## Zn4PtPd3 in I4/mmm, No. 139
r²SCAN results
computed energy band gap: 0.00 eV

## VMnS3 in P21/m, No. 11
r²SCAN results
computed energy band gap: 0.00 eV

## InTlRh2Nb2Li2 in P-4m2, No. 115
HSE06 results
computed energy band gap: 1.19 eV

## Al2LaSi2 in P-3m1, No. 164
r²SCAN results
computed energy band gap: 0.00 eV

## MoTiH2S2 in Pmc21, No. 26
HSE06 results
computed energy band gap: 0.00 eV

## LiMgAlF6 in P312
DD-r2SCANH results
computed energy band gap: 14.55 eV

## Al2O3 in Pbam
r²SCAN results
computed energy band gap: 5.11 eV
observed: Al2O3 (α, R-3c): band gap = 8.8 eV (300 K)

## CeBaN2 in P63/mmc, No. 194
HSE06 results
computed energy band gap: 1.37 eV

## KHTe in Pbca, No. 61
HSE06+D3 results
computed energy band gap: 3.33 eV

## Dy6MoO12 in P21/c
HSE06 results
remark: 4f levels left out
computed energy band gap: 3.38 eV

## ordered Hf0.5Zr0.5O2 in Pc, No. 7
HSE06 results
computed energy band gap: 5.70 eV

## Ta3TlO8F2 in Cmmm, No. 65
HSE06 results
computed energy band gap: 1.69 eV

## RuSrBa2H6O in P4/mbm, No. 127
r2SCANh results
computed energy band gap: 3.54 eV

## ZrCu4Se4 in R3m, No. 160
HSE06 results
computed energy band gap: 0.91 eV

## Al10ZnO16 in R3m, No. 160
HSE06 results
computed energy band gap: 6.42 eV

## geikielite (MgTiO3) in R-3
HSE06 results
computed energy band gap: 5.31 eV
observed: band gap = 3.7 eV (298 K)

## K6NaCaScC6N12 in R3m, No. 160
HSE06 results
computed energy band gap: 4.69 eV

## alpha-alane (AlH3)
an optimally tuned hybrid results
computed energy band gap: 4.73 eV
observed: optical gap = 3.72 eV (powder, UV-vis diffuse reflectance absorption edge)

## ZnGa2GeN4 in I-42m
DD-r2SCANH with spin-orbit coupling results
computed energy band gap: 3.43 eV
observed: ZnGa2GeN4 (alloy, P63mc): band gap = 3.02 eV

## ordered GeTe0.5Se0.5 in R-3m, No. 166
G0W0 with spin-orbit coupling results
computed energy band gap: 0.41 eV

## InYTe2 in R-3m, No. 166
r²SCAN results
computed energy band gap: 0.21 eV

## Y4BaGe3Si2O17 in P-1, No. 2
HSE06 results
computed energy band gap: 5.66 eV

## Ni2CsTe2 in I4/mmm, No. 139
r²SCAN results
computed energy band gap: 0.00 eV

## AuCuAgY3Te6 in Cm, No. 8
HSE06 results
computed energy band gap: 0.79 eV